Calculated properties

According to vdW-DF-cx, hexagonal La3CuGeSe7 (space group P6_3, hexagonal) has a lattice constant a of 10.647 Å and a lattice constant c of 6.103 Å. As measured, La3CuGeSe7 (P63) has a = 10.62 Å (hexagonal).
At the rVV10 level, monoclinic BiCdO2Cl (space group P2_1/m, monoclinic) shows a lattice constant a of 6.158 Å, a lattice constant b of 4.232 Å, a lattice constant c of 7.663 Å and a cell angle β of 100.97 degrees. In experiments on it, a = 7.588, b = 4.14, c = 6.059 Å (293 K, powder X-ray diffraction, on the paper's own axes).
According to r²SCAN, half-Heusler MnNiSb (space group F-43m, cubic) has a lattice constant a of 5.893 Å. Experimentally, it has a = 5.913 Å (diffraction).
According to GGA-PBE, Zr2Ag (space group I4/mmm) has a lattice constant a of 3.260 Å and a lattice constant c of 12.135 Å. As measured, Zr2Ag (I4/mmm) has a = 3.246, c = 12.004 Å (X-ray powder diffraction).
At the PBE+D3 level, CsTi3Bi5 (space group P6/mmm) shows a lattice constant a of 5.755 Å and a lattice constant c of 9.195 Å.
At the MS2 level, orthorhombic CsDyZnTe3 (space group Cmcm, orthorhombic) shows a lattice constant a of 4.372 Å, a lattice constant b of 17.132 Å and a lattice constant c of 11.573 Å. Experiment gives it a = 4.384, b = 16.709, c = 11.619 Å (153 K, diffraction, on the paper's own axes).
At the GGA-PBEsol level, hexagonal NbAu2 (space group P6/mmm, hexagonal) shows a lattice constant a of 4.622 Å and a lattice constant c of 2.728 Å. In experiments on it, a = 4.61, c = 2.72 Å (diffraction).
At the rVV10 level, NiTa2O6 (space group P42/mnm) shows a lattice constant a of 4.786 Å and a lattice constant c of 9.199 Å. Experiment gives NiTa2O6 (P42/mnm) a = 4.71, c = 9.12 Å (tetragonal, FeTa2O6 type).